Calculated properties

r2SCAN+rVV10 predicts that triclinic Mg2ScTaO6 [P-1] has a volume per atom of 11.4 Å³/atom. r2SCAN predicts that monoclinic BaLaCuS3 [P21/m] has a volume per atom of 26.5 Å³/atom. r2SCAN predicts that PmTaO4 [P21/c] has a volume per atom of 13.1 Å³/atom. r2SCAN predicts that tetragonal WReAl [I4mm] has a volume per atom of 14.9 Å³/atom. r2SCAN gives orthorhombic Hf3Zr3ReBi2 [Amm2] a volume per atom of 22.6 Å³/atom. r2SCAN predicts that trigonal YGa2Si2 [P-3m1] has a volume per atom of 20.1 Å³/atom. r2SCAN predicts that L12 Pd3Sn [Pm-3m] has a volume per atom of 16.0 Å³/atom. As measured, it has a volume of 15.71 Å³/atom (diffraction). r2SCAN predicts that rhombohedral Ti5C3N2 [R-3m] has a volume per atom of 9.9 Å³/atom. r2SCAN+rVV10 predicts that rhombohedral Li4CdP2 [R-3m] has a volume per atom of 18.9 Å³/atom. r2SCAN+rVV10 predicts that TaCo2Si2 [I4/mmm] has a volume per atom of 12.4 Å³/atom. r2SCAN predicts that tetragonal BaSr4Au2O8 [I4/mmm] has a volume per atom of 15.6 Å³/atom. r2SCAN+rVV10 predicts that hexagonal LiCdSb [P63mc] has a volume per atom of 24.0 Å³/atom. r2SCAN predicts that hexagonal ThRh3B2 [P6/mmm] has a volume per atom of 13.6 Å³/atom. r2SCAN+rVV10 gives chervetite (Pb2V2O7) a volume per atom of 14.6 Å³/atom. Experimentally, it has a volume of 14.87 Å³/atom (diffraction). PBEsol predicts that monoclinic RbKSiO3 [P21] has a volume per atom of 16.6 Å³/atom. r2SCAN+rVV10 predicts that tetragonal LiBeF3 [P-421c] (no spin) has a volume per atom of 13.4 Å³/atom. r2SCAN predicts that tetragonal PrNi2Ge2 [I4/mmm] has a volume per atom of 16.9 Å³/atom. In the lab, PrNi2Ge2 (I4/mmm) shows a volume of 16.77 Å³/atom (diffraction). r2SCAN+rVV10 gives Na2NbWO5N [Pc] a volume per atom of 11.6 Å³/atom. r2SCAN+U gives double perovskite Ba2MgWO6 [Fm-3m] a volume per atom of 13.4 Å³/atom. Experiment gives Ba2MgWO6 (Fm-3m) a volume of 13.32 Å³/atom (diffraction). r2SCAN gives rhombohedral Cs2Pd3PtH2 [R-3m] a volume per atom of 18.8 Å³/atom. r2SCAN predicts that rhombohedral K3LiFeH6 [R-3m] has a volume per atom of 15.5 Å³/atom. r2SCAN gives triclinic CsNb3S6 [P1] a volume per atom of 26.6 Å³/atom. r2SCAN+rVV10 gives CsCN [R3m] a volume per atom of 24.3 Å³/atom. r2SCAN gives tetragonal Ba2Nb3O7 [P4/mmm] a volume per atom of 13.6 Å³/atom.